First-principles data

| formula | space group | system | method | remark | result | measured |
|---|---|---|---|---|---|---|
| MnFe4Ni11 | Cm | biaxially strained by +2.4% in the (010) plane, cell otherwise fixed | DFT-PBE | - | DOS near E_F (about ±0.4 eV) 1.014 states/eV per atom; near-E_F spin polarization -52.59 %; maximum local spin moment 3.216 Bohr magnetons; E_strain 15.09 meV per atom; average in-plane normal stress (+ tensile, − compressive) 8.315 GPa | - |
| HfMo2N3 | P-6m2 | - | DFT-PBE | - | ΔH_f -0.7 eV/atom | - |
| Sr2H2ClBr | P4mm | - | DFT-PBE | - | harmonic mean of the directional hole effective masses 0.822 m_e | - |
| Li2TaSbO6 | R-3 | - | DFT-PBE | - | ΔH_f -2.2 eV/atom | - |
| zabuyelite (Li2CO3) | - | biaxially strained by +2.4% in the (001) plane, cell otherwise fixed | DFT-PBE | - | calculated smallest direct gap 5.151 eV | unstrained Li2CO3 (C2/c): optical gap = 7.5 eV (roughly, between 7.1 and 7.6 eV by the onset's assumed shape, at 295 K, by reflection electron energy loss spectroscopy) |
| MnZrO3 | R-3 | in the MnTiO3 lattice | DFT-PBEsol | - | mean distance to the closest neighbouring atom 1.975 Å; mean Zr-site bond distance (CN = 6) 2.054 Å | - |
| Hf3Nb3Al2C4 | P3m1 | - | r2SCAN+rVV10 | - | DOS near E_F (about ±0.4 eV) 0.305 states/eV per atom | - |
| GeS | - | sheet, -0.5% biaxial strain in its plane | DFT (r2SCAN) | - | CBM depth below vacuum 3.3 eV | - |
| CdZnTe2 | P3m1 | - | DFT (r2SCAN) | - | Hill shear modulus 18.27 GPa; E_VRH 48.13 GPa; elastic stiffness c11 67.70 GPa; elastic stiffness c12 32.85 GPa; elastic stiffness c13 26.86 GPa | - |
| Sn2ZrTiO6 | Pmm2 | - | SevenNet-l3i5 (machine-learned potential) | - | wavenumber of the lowest-lying optical phonon at the Brillouin zone centre (negative if imaginary) -115.7 1/cm | - |
| RbTiOSe | Pmm2 | - | DFT-PBEsol | - | cell parameter a 3.525 Å; lattice parameter b 4.317 Å; c-axis length 6.487 Å; crystallographic density D_x 3.841 g/cm3; mean distance to the closest neighbouring atom 2.273 Å | - |
| zinc-blende PbSe | - | - | DFT-PBE | - | calculated bandgap energy 0.5 eV | PbSe (cubic, Fm-3m): band gap = 0.28 eV (298 K) |
| InBiS2 | P-6m2 | - | DFT-PBE | - | DOS near E_F (about ±0.2 eV) 0.210 states/eV per atom; Fermi-surface average of v_F 4.062 10⁵ m/s | - |
| BiScSTe2 | R3m | - | DFT (LDA) | - | incompressibility 49 GPa | - |
| NbWS2Se2 | P-6m2 | - | rev-vdW-DF2 | - | atomic volume 20 A^3/atom | - |
| MgCd3Zn3Se7 | R3m | - | PBE+D3(BJ) | - | atomic volume 26 A^3/atom | - |
| AgSbBr4 | P3m1 | - | DFT (LDA) | without LO-TO splitting | ω_max(Γ) 179 1/cm | - |
| TiS2 | - | sheet | SevenNet-0 (machine-learned potential) | without LO-TO splitting | ω_max(Γ) 359 1/cm | - |
| Na2BiSbO4 | C2 | ordered, space group C2, 100% unlike pairs | DFT-PBE | - | cell parameter a 7.515 Å; lattice parameter b 7.505 Å; c-axis length 5.827 Å; crystallographic density D_x 5.674 g/cm3; mean distance to the closest neighbouring atom 2.144 Å | - |
| Sc3InN4 | R-3m | -1.5% uniaxial strain along [0001] | DFT-PBEsol | - | harmonic mean of the directional hole effective masses 0.541 m_e; E_strain 2.964 meV per atom; uniaxial stress σ (positive in tension) -5.294 GPa | - |
| Ga2AlP3 | I-4m2 | +2% biaxial strain in the (110) plane, other dimensions held | DFT-PBE | - | calculated smallest direct gap 1.753 eV | - |
| La2YAlO6 | P4/mmm | - | HSE06@PBE | - | calculated smallest direct gap 3.776 eV | - |
| GaAl2BAs4 | Cm | [100] axis strained uniaxially by +0.8% | DFT (r2SCAN) | - | cell parameter a 14.41 Å; lattice parameter b 3.837 Å; c-axis length 6.704 Å; crystallographic density D_x 4.384 g/cm3; mean distance to the closest neighbouring atom 2.284 Å; shortest bond length from As to its first coordination sphere 2.155 Å | - |
| Na2CoSnO4 | C2/m | biaxially strained by +2% in the (001) plane | r2SCAN+rVV10 | - | magnetization M 0.4 μB/atom | - |
| DyNi9In2 | P4/mbm | - | DFT-PBE | - | ΔH_f -0.2 eV/atom | - |
| Zn5SSe3Te | Imm2 | - | Stillinger-Weber (force field) | without LO-TO splitting | ω_max(Γ) 428 1/cm | - |
| Mn2SbBr | R3m | - | rev-vdW-DF2 | - | DOS near E_F (about ±0.2 eV) 0.526 states/eV per atom; Fermi-surface average of v_F 2.419 10⁵ m/s; maximum local spin moment 3.015 Bohr magnetons | - |
| Cs2SiF6 | Fm-3m | - | hybrid DFT (HSE06) | - | calculated smallest direct gap 9.425 eV | - |
| CdSn2SSe2 | P3m1 | on the lattice of PbSn2SSe2 | PET-OMAD-S (machine-learned potential) | doubtful: a control may not isolate what it is meant to, or may not be quite as described | elastic stiffness c11 44.60 GPa; elastic stiffness c12 32.31 GPa; elastic stiffness c13 4.93 GPa; elastic stiffness c33 11.29 GPa; elastic stiffness c44 -10.23 GPa | - |
| TiSiO4 | F-43m | - | DFT-PBEsol | doubtful | harmonic mean of the directional hole effective masses 1.628 m_e | - |
| Sc3Fe2Si3 | Cmcm | under +2.25% shear between [100] and [010] | TPSS | - | DOS near E_F (about ±0.4 eV) 0.601 states/eV per atom | - |
| Pd2Si | Fm-3m | biaxially strained by +1% in the (001) plane | DFT-PBEsol | - | wavenumber of the lowest-lying optical phonon at the Brillouin zone centre (negative if imaginary) 185.0 1/cm | - |